| Compound | Case | Theory | G_Hill [GPa] | Aggregate Young's modulus Y (VRH) [GPa] | C11 [GPa] | C12 [GPa] | C13 [GPa] | C33 [GPa] | lab value |
|---|---|---|---|---|---|---|---|---|---|
| tetragonal rutile O2Sn | initial structure: rutile | rigid-ion Morse (force field) | 116.7 | 296.1 | 302.1 | 188.1 | 131.4 | 421.6 | shear modulus = 101 GPa (single crystal, Voigt-Reuss-Hill average of ultrasonic elastic constants), Young's modulus = 263 GPa (298 K), C11 = 261.7 GPa (cassiterite (rutile structure), 298 K), C12 = 177.2 GPa (cassiterite (rutile structure), 298 K), C13 = 156 GPa (single crystal, ultrasonic pulse superposition), C33 = 449 GPa (single crystal, ultrasonic pulse superposition) |